First-principles data

Calculations on AgAuSe in Cmcm with PBEsol (remark: doubtful) yield an arithmetic mean of the Voigt and Reuss shear moduli of 10.94 GPa, a Young's modulus E in the Hill approximation of 30.06 GPa, a Poisson's ratio (Voigt–Reuss–Hill average) of 0.374, a longitudinal wave velocity of the polycrystalline aggregate of 2.355 km/s, an isotropic aggregate VS of 1.058 km/s and a θD from the mean sound velocity of 127.3 K. With PBEsol, we obtain for Cs2ZnS2O6 in R-3m an arithmetic mean of the Voigt and Reuss shear moduli of 19.84 GPa, a Young's modulus E in the Hill approximation of 49.33 GPa, an elastic constant C11 of 108.5 GPa, an elastic constant C12 of 52.78 GPa and an elastic constant C13 of 16.60 GPa. Calculations on MnNiSb6 in C2/m with PET-OMat-S (machine-learned potential) yield an arithmetic mean of the Voigt and Reuss shear moduli of 44.71 GPa, a Young's modulus E in the Hill approximation of 108.3 GPa, a Poisson's ratio (Voigt–Reuss–Hill average) of 0.211, a longitudinal wave velocity of the polycrystalline aggregate of 4.148 km/s, an isotropic aggregate VS of 2.510 km/s and a θD from the mean sound velocity of 283.7 K. Calculations on MgCd5S3Se3 in P3m1 with PET-OMAD-S (machine-learned potential) yield an arithmetic mean of the Voigt and Reuss shear moduli of 15.09 GPa, a Young's modulus E in the Hill approximation of 41.45 GPa, an elastic constant C11 of 75.37 GPa, an elastic constant C12 of 47.48 GPa, an elastic constant C13 of 39.67 GPa and an elastic constant C33 of 85.22 GPa. Calculations on Cu6PbSb in P4/mmm with MACE-MPA-0 (machine-learned potential) yield an arithmetic mean of the Voigt and Reuss shear moduli of 23.55 GPa, a Young's modulus E in the Hill approximation of 65.17 GPa, an elastic constant C11 of 129.7 GPa, an elastic constant C12 of 75.58 GPa, an elastic constant C13 of 75.52 GPa and an elastic constant C33 of 128.3 GPa. With PET-OMat-S+D3(BJ) (machine-learned potential), we obtain for BiAgSeTe in R3m an arithmetic mean of the Voigt and Reuss shear moduli of 21.12 GPa, a Young's modulus E in the Hill approximation of 56.48 GPa, an elastic constant C11 of 91.65 GPa, an elastic constant C12 of 43.44 GPa, an elastic constant C13 of 45.91 GPa and an elastic constant C33 of 69.64 GPa. Calculations on Ni3Cu3Sb2 in Pmm2 with PET-OMat-S (machine-learned potential) yield an arithmetic mean of the Voigt and Reuss shear moduli of 38.70 GPa, a Young's modulus E in the Hill approximation of 105.8 GPa, a Poisson's ratio (Voigt–Reuss–Hill average) of 0.367, a longitudinal wave velocity of the polycrystalline aggregate of 4.469 km/s, an isotropic aggregate VS of 2.046 km/s and a θD from the mean sound velocity of 286.9 K. With MACE-MPA-0 (machine-learned potential), we obtain for TiNb2N3 in P-3m1 an arithmetic mean of the Voigt and Reuss shear moduli of 112.8 GPa, a Young's modulus E in the Hill approximation of 300.6 GPa, an elastic constant C11 of 470.3 GPa, an elastic constant C12 of 198.8 GPa, an elastic constant C13 of 258.5 GPa and an elastic constant C33 of 337.6 GPa. With Stillinger-Weber (force field), we obtain for HgCd3S3Se in P3m1 an arithmetic mean of the Voigt and Reuss shear moduli of 34.10 GPa, a Young's modulus E in the Hill approximation of 86.19 GPa, an elastic constant C11 of 108.6 GPa, an elastic constant C12 of 38.81 GPa, an elastic constant C13 of 34.82 GPa and an elastic constant C33 of 113.2 GPa. Calculations on Fe4CoPd in Pm with EAM (force field) (remark: doubtful: it relaxed to a cell whose proportions differ from the given one's by over 8%) yield an arithmetic mean of the Voigt and Reuss shear moduli of 67.52 GPa and a Young's modulus E in the Hill approximation of 180.2 GPa. With PET-OMat-S (machine-learned potential), we obtain for ZrWMo2N4 in P-3m1 an arithmetic mean of the Voigt and Reuss shear moduli of 203.1 GPa, a Young's modulus E in the Hill approximation of 498.6 GPa, an elastic constant C11 of 497.5 GPa, an elastic constant C12 of 174.8 GPa, an elastic constant C13 of 188.5 GPa and an elastic constant C33 of 679.8 GPa. With PET-OMAD-S (machine-learned potential), we obtain for ZrMoSi4 in Cmme an arithmetic mean of the Voigt and Reuss shear moduli of 80.76 GPa, a Young's modulus E in the Hill approximation of 206.0 GPa, a Poisson's ratio (Voigt–Reuss–Hill average) of 0.275, a longitudinal wave velocity of the polycrystalline aggregate of 6.806 km/s, an isotropic aggregate VS of 3.789 km/s and a θD from the mean sound velocity of 512.4 K. With LDA, we obtain for Ge2Al2Se5 in P-3m1 an arithmetic mean of the Voigt and Reuss shear moduli of 21.39 GPa, a Young's modulus E in the Hill approximation of 55.28 GPa, an elastic constant C11 of 107.3 GPa, an elastic constant C12 of 43.43 GPa, an elastic constant C13 of 20.91 GPa and an elastic constant C33 of 51.10 GPa. Calculations on CaZn2O3 in P3m1 with SevenNet-0 (machine-learned potential) yield an arithmetic mean of the Voigt and Reuss shear moduli of 21.65 GPa, a Young's modulus E in the Hill approximation of 60.68 GPa, an elastic constant C11 of 139.5 GPa, an elastic constant C12 of 84.11 GPa, an elastic constant C13 of 78.94 GPa and an elastic constant C33 of 160.2 GPa. Calculations on Pb2Si3 in Cm with PET-MAD-S 1.6 (machine-learned potential) yield an arithmetic mean of the Voigt and Reuss shear moduli of 29.06 GPa and a Young's modulus E in the Hill approximation of 74.25 GPa. Calculations on Ga7As3Sb4 in Cm with PET-OMAD-S (machine-learned potential) yield an arithmetic mean of the Voigt and Reuss shear moduli of 31.01 GPa, a Young's modulus E in the Hill approximation of 77.77 GPa, a Poisson's ratio (Voigt–Reuss–Hill average) of 0.254, a HV (empirical estimate) of 4.682 GPa, a longitudinal wave velocity of the polycrystalline aggregate of 4.136 km/s and an isotropic aggregate VS of 2.375 km/s. As measured, TiO2 (P42/mnm) has a shear modulus of 111 GPa (rutile), a Young's modulus of 290 GPa (rutile), a C11 of 273 GPa (rutile, single crystal, 293 K), a C12 of 178 GPa (rutile, single crystal, 298 K, adiabatic) and a C13 of 146.6 GPa (rutile, single crystal). With PBE, we obtain for rutile TiO2 in P42/mnm an arithmetic mean of the Voigt and Reuss shear moduli of 109.0 GPa, a Young's modulus E in the Hill approximation of 278.4 GPa, an elastic constant C11 of 257.9 GPa, an elastic constant C12 of 169.1 GPa and an elastic constant C13 of 147.0 GPa. As measured, GaP (F-43m) has a shear modulus of 55.3 GPa (isotropic average of measured elastic constants), a Young's modulus of 142 GPa, a C11 of 140.5 GPa (cubic), a C12 of 62.03 GPa and a C44 of 70.5 GPa (cubic, single crystal). Calculations on zinc-blende gallium monophosphide with PBE+D3 yield an arithmetic mean of the Voigt and Reuss shear moduli of 49.35 GPa, a Young's modulus E in the Hill approximation of 123.4 GPa, an elastic constant C11 of 127.9 GPa, an elastic constant C12 of 59.69 GPa and an elastic constant C44 of 63.25 GPa. Experimentally, TaN (ε, P-62m) has a Young's modulus of 575.65 GPa (293 K). With PET-OMAD-S (machine-learned potential), we obtain for θ-TaN in P-6m2 an arithmetic mean of the Voigt and Reuss shear moduli of 199.5 GPa, a Young's modulus E in the Hill approximation of 494.1 GPa, an elastic constant C11 of 566.5 GPa, an elastic constant C12 of 181.5 GPa, an elastic constant C13 of 161.2 GPa and an elastic constant C33 of 703.2 GPa. Calculations on Si2CO6 in C2 with MACE-MPA-0 (machine-learned potential) yield an arithmetic mean of the Voigt and Reuss shear moduli of 68.38 GPa and a Young's modulus E in the Hill approximation of 163.6 GPa. With MACE-MPA-0 (machine-learned potential), we obtain for dirhodium phosphide (Rh2P) in Fm-3m an arithmetic mean of the Voigt and Reuss shear moduli of 101.2 GPa, a Young's modulus E in the Hill approximation of 265.3 GPa, an elastic constant C11 of 469.7 GPa, an elastic constant C12 of 116.2 GPa, an elastic constant C44 of 68.37 GPa and a Poisson's ratio (Voigt–Reuss–Hill average) of 0.311. With PET-OMat-S (machine-learned potential), we obtain for AgCuCo in P3m1 (remark: not the ground state) an arithmetic mean of the Voigt and Reuss shear moduli of 44.31 GPa, a Young's modulus E in the Hill approximation of 119.3 GPa, an elastic constant C11 of 213.8 GPa, an elastic constant C12 of 107.6 GPa, an elastic constant C13 of 78.00 GPa and an elastic constant C33 of 209.1 GPa. Calculations on IrPdNi2Si2Ge2 in Pm with PET-OMat-S (machine-learned potential) yield an arithmetic mean of the Voigt and Reuss shear moduli of 63.04 GPa and a Young's modulus E in the Hill approximation of 166.1 GPa. With PET-OMat-S (machine-learned potential), we obtain for Nb2CSi in R-3m an arithmetic mean of the Voigt and Reuss shear moduli of 36.53 GPa, a Young's modulus E in the Hill approximation of 102.6 GPa, an elastic constant C11 of 250.6 GPa, an elastic constant C12 of 121.8 GPa, an elastic constant C13 of 164.4 GPa and an elastic constant C33 of 207.4 GPa.